Computed values

ordered Hf₀.₂₅Zr₀.₇₅O₂ in P4̄m2, -2.4% biaxial strain parallel to (001), zero out-of-plane strain
functional: HSE
calculated electronic band gap: 5.91 eV

zinc-blende ZnS in F-43m, at 3 GPa
functional: Stillinger-Weber (force field)
cell volume per atom: 19.2 Å³ per atom
experiment: ZnS (F-43m) at ambient pressure: volume 19.78 Å³/atom (diffraction)

Ti₂HfCN₂ in Imm2
functional: GGA-PBEsol
formation energy: -1.64 eV per atom

Cr8Fe15C6 in Fm-3m
functional: GGA-PBE
cell volume per atom: 9.8 Å³ per atom

InSbSeTe₂ in R3m
functional: PET-OMat-S+D3(BJ) (machine-learned potential)
cell volume per atom: 29.1 Å³ per atom

MgZn₅O₆ in Cm, (001)-plane biaxial strain: +0.8%
functional: DFT-LDA
harmonic average of the effective mass of holes over crystal directions: 0.555 m0
energy relative to the unstrained structure: 0.828 meV/atom
avg. in-plane stress (+ = tension): 1.389 GPa

Ca2ScTe3F in I4mm, at 3 GPa
functional: GGA-PBE
cell parameter a: 5.459 Å
lattice parameter c: 13.81 Å
ρ_calc: 4.253 g cm⁻³
mean NN distance: 2.485 Å
mean radius of the first coordination shell around the calcium site: 2.913 Å

ordered SrBr₁.₅I₀.₅ in P6̄m2, (101̄0)-plane biaxial strain: +1.5%
functional: DFT-LDA
cell volume per atom: 46.1 Å³ per atom

GeSi₂ in Imm2
functional: PET-MAD-S 1.6 (machine-learned potential)
lowest ω_opt(Γ) (< 0 if imaginary): 109.2 1/cm

ordered Hg₀.₂Cd₀.₈Te in I4̄
functional: GGA-PBEsol
average electron effective mass: 0.03 m0

Ti₂AgCu in P4mm
functional: GGA-PBEsol
mean density of states in a window of roughly ±0.2 eV centred on E_F: 0.584 states/eV per atom
average band velocity magnitude at E_F: 3.738 10⁵ m/s

BaPd₂PSb in P4mm, (001)-plane biaxial strain: -2%
functional: MACE-MPA-0 (machine-learned potential)
cell volume per atom: 23.5 Å³ per atom

MgSnGe₂Sb₄ in Cm, +1.5% [010] uniaxial strain
functional: MACE-MPA-0 (machine-learned potential)
cell volume per atom: 26.8 Å³ per atom

CuAlNBr in R3m, lattice fixed to that of CuAlNCl
functional: GGA-PBEsol
mean NN distance: 2.039 Å
average Br-site bond length (3 nearest neighbors): 2.590 Å

CoNi4Si10 in R-3m, +2% uniaxial strain along [0001]
functional: DFT-LDA
mean density of states in a window of roughly ±0.4 eV centred on E_F: 0.229 states/eV per atom
energy relative to the unstrained structure: 3.985 meV/atom
longitudinal stress in uniaxial tension (+) or compression (−): 4.829 GPa

ScAs in Fm-3m, at 16 GPa
functional: r²SCAN
mean density of states in a window of roughly ±0.2 eV centred on E_F: 0.113 states/eV per atom

HfPtSi in F-43m, at 16 GPa
functional: GGA-PBE
cell parameter a: 5.935 Å
ρ_calc: 12.77 g cm⁻³
mean NN distance: 2.570 Å
average Pt-site bond length (8 nearest neighbors): 2.570 Å

bismuth trichloride, isolated sheet, isotropic in-plane strain of +1.2%
functional: PBEsol+D3
energy relative to the unstrained structure: -0.300 meV/atom
average in-plane stress (tensile positive): 0.184 N/m

TiAl in P-6m2, +1% biaxial strain in the (0001) plane
functional: GGA-PBE
cell volume per atom: 16.9 Å³ per atom

LiRuGa2 in Fm-3m
functional: PBEsol+SOC
cell volume per atom: 13.4 Å³ per atom
experiment: volume 14.03 Å³/atom (diffraction)

CrTaC₂ in P4/mmm
functional: MACE-MPA-0 (machine-learned potential)
remark: without LO-TO splitting
highest phonon wavenumber at q = 0 (without LO–TO splitting): 507 1/cm

Li₄CaCdSn₂ in R3̄m
functional: GGA-PBE
cell parameter a: 4.839 Å
lattice parameter c: 24.32 Å
ρ_calc: 4.218 g cm⁻³
mean NN distance: 2.855 Å

zinc indium selenide in I4̄
functional: GGA-PBEsol
formation energy: -0.57 eV per atom

NiCoZnSi in F4̄3m, P = 6 GPa
functional: GGA-PBE
remark: without LO-TO splitting
highest phonon wavenumber at q = 0 (without LO–TO splitting): 308 1/cm

Zr2N2ClBr, sheet
functional: GGA-PBE
remark: doubtful
ionisation energy: 6.30 eV

V₂RhCoGe₂ in Pmn2₁
functional: MACE-MPA-0 (machine-learned potential)
formation energy: -0.34 eV per atom

ordered Sn₀.₂₅Si₀.₇₅C in P4̄3m
functional: GGA-PBEsol
harmonic average of the effective mass of holes over crystal directions: 0.592 m0

Nb₂TiRe in P2/m, (001)-plane biaxial strain: -2.4%
functional: PET-OMAD-S (machine-learned potential)
remark: without LO-TO splitting
highest phonon wavenumber at q = 0 (without LO–TO splitting): 246 1/cm

boron arsenide in P6₃/mmc, (0001)-plane biaxial strain: -1.5%
functional: rev-vdW-DF2
energy relative to the unstrained structure: 11.79 meV/atom
avg. in-plane stress (+ = tension): -7.138 GPa

IGZO in R3m, +1.5% [11̄00] uniaxial strain
functional: GGA-PBE
energy relative to the unstrained structure: 1.189 meV/atom
longitudinal stress in uniaxial tension (+) or compression (−): 2.215 GPa

LiCuS in P6₃/mmc, (0001)-plane biaxial strain: +2%
functional: PBE+D3
cell volume per atom: 14.7 Å³ per atom

wurtzite aluminum arsenide
functional: GFN1-xTB (tight binding)
Hill-averaged shear modulus G_H: 27.43 GPa
VRH-averaged elastic modulus E: 72.44 GPa
elastic stiffness constant C11: 106.2 GPa
elastic stiffness constant C12: 54.31 GPa
elastic stiffness constant C13: 37.64 GPa
elastic stiffness constant C33: 134.2 GPa
experiment: AlAs (F-43m): shear modulus 44 GPa, Young's modulus 116 GPa